First-principles data

manganese metastannate (Pnma) was studied in r2SCAN+U, where its largest local moment equals 4.20 μ_B, its spontaneous magnetization equals 0.00 T and its energetic preference for ferromagnetism over the lowest-lying alternative ordering equals -13 meV per magnetic atom. PaFeC2 (P4/nmm) was studied in r²SCAN, where its largest local moment equals 2.58 μ_B, its spontaneous magnetization equals 0.00 T, its magnitude of the spin polarisation of the Fermi-level density of states equals 0.00 % and its energetic preference for ferromagnetism over the lowest-lying alternative ordering equals -4.7 meV per magnetic atom. CeB (Cmcm) was studied in r2SCAN+rVV10, where its largest local moment equals 0.84 μ_B, its spontaneous magnetization equals 0.00 T, its magnitude of the spin polarisation of the Fermi-level density of states equals 0.00 % and its energetic preference for ferromagnetism over the lowest-lying alternative ordering equals -13.7 meV per magnetic atom. TaFe2Ru9Ga6 (P-31m) was studied in r²SCAN, where its largest local moment equals 3.11 μ_B, its spontaneous magnetization equals 0.00 T, its magnitude of the spin polarisation of the Fermi-level density of states equals 0.00 % and its energetic preference for ferromagnetism over the lowest-lying alternative ordering equals -40 meV per magnetic atom. La2CuFeO6 (R-3) was studied in r2SCAN+U, where its largest local moment equals 3.75 μ_B, its spontaneous magnetization equals 0.30 T and its energetic preference for ferromagnetism over the lowest-lying alternative ordering equals 115 meV per magnetic atom. Within r²SCAN, Tl2RuO4 (Pnma) is found to have a largest local moment of 0.76 μ_B, a spontaneous magnetization of 0.00 T and an energetic preference for ferromagnetism over the lowest-lying alternative ordering of -11 meV per magnetic atom. Within r²SCAN, Ni15O16 (P-1) is found to have a largest local moment of 1.59 μ_B, a spontaneous magnetization of 0.00 T, a magnitude of the spin polarisation of the Fermi-level density of states of 0.00 % and an energetic preference for ferromagnetism over the lowest-lying alternative ordering of -112 meV per magnetic atom. Within r2SCAN+U+rVV10, Pb2CdMnS2Br4 (C2/m) is found to have a largest local moment of 4.45 μ_B, a spontaneous magnetization of 0.00 T and an energetic preference for ferromagnetism over the lowest-lying alternative ordering of -3.2 meV per magnetic atom. PaAu2Sn (I4/mmm) was studied in r²SCAN, where its largest local moment equals 0.86 μ_B, its spontaneous magnetization equals 0.00 T, its magnitude of the spin polarisation of the Fermi-level density of states equals 0.00 % and its energetic preference for ferromagnetism over the lowest-lying alternative ordering equals -24 meV per magnetic atom. Within r2SCAN+U, NiVO3 (P-1) (remark: the magnetic order is undecided) is found to have a largest local moment of 1.65 μ_B and a spontaneous magnetization of 0.00 T. Within r²SCAN, ScHfMn2Co4 (P4/mmm) is found to have a largest local moment of 3.40 μ_B, a spontaneous magnetization of 1.03 T, a magnitude of the spin polarisation of the Fermi-level density of states of 30 % and an energetic preference for ferromagnetism over the lowest-lying alternative ordering of 119 meV per magnetic atom. Be3CoSe4 (I-42m) was studied in r²SCAN, where its largest local moment equals 2.35 μ_B, its spontaneous magnetization equals 0.00 T and its energetic preference for ferromagnetism over the lowest-lying alternative ordering equals -19 meV per magnetic atom. In experiments on DyCo3B2 (P6/mmm), the saturation moment per atom is 1.573 μB (magnetization at 4.2 K up to 7 T). Within r²SCAN, DyCo3B2 (P6/mmm) (remark: 4f moments left out) is found to have a largest local moment of 0.60 μ_B, a spontaneous magnetization of 0.00 T, a magnitude of the spin polarisation of the Fermi-level density of states of 0.00 % and an energetic preference for ferromagnetism over the lowest-lying alternative ordering of -16 meV per magnetic atom. Within r2SCAN+U, La5Mo4O16 (P1) is found to have a largest local moment of 1.65 μ_B, a spontaneous magnetization of 0.10 T and an energetic preference for ferromagnetism over the lowest-lying alternative ordering of -15 meV per magnetic atom. Experiment gives Co2FeSn (Fm-3m) a saturation moment per atom of 1.295 μB (film, 5 K, magnetometry). Heusler Co2FeSn was studied in OFR2, where its largest local moment equals 3.05 μ_B, its spontaneous magnetization equals 1.32 T, its magnitude of the spin polarisation of the Fermi-level density of states equals 34 % and its energetic preference for ferromagnetism over the lowest-lying alternative ordering equals 107 meV per magnetic atom. Within r2SCAN+rVV10, ZrTi2Nb4In (P4mm) is found to have a largest local moment of 0.68 μ_B, a spontaneous magnetization of 0.00 T, a magnitude of the spin polarisation of the Fermi-level density of states of 0.00 % and an energetic preference for ferromagnetism over the lowest-lying alternative ordering of -13 meV per magnetic atom.